Computed values

crystal, space group, experiment, theory, result
NiOsO₃(OH), "Pm, No. 6", -, r2SCAN+U, net magnetic moment 0.12 μB per atom
CrAu₇Bi, "P2/m, No. 10", -, r2SCAN, density 15.86 g/cm³; energy above competing phases 17 meV/atom; cohesive energy 3.33 eV/atom; states at Fermi level 0.31 per eV per atom
Mn₂ZrGa, "Fm3̄m, No. 225", -, r2SCAN, volume 15.9 Å³ per atom
AgGaSiO5, P1, -, r2SCAN, volume 14.5 Å³ per atom
Y5N4, P-3m1, -, r2SCAN, net magnetic moment 0.02 μB per atom
ZrCo₂, "P6₃/mmc, No. 194", ZrCo2 (Fd-3m): volume 13.89 Å³/atom (diffraction), r2SCAN, volume 14.0 Å³ per atom
CrHfNSe₂, "C2/m, No. 12", -, r2SCAN+rVV10, density 7.70 g/cm³; energy above competing phases 49 meV/atom; cohesive energy 5.47 eV/atom
Sr2Fe3As2O2, I4/mmm, -, r2SCAN, calculated least direct gap 0.19 eV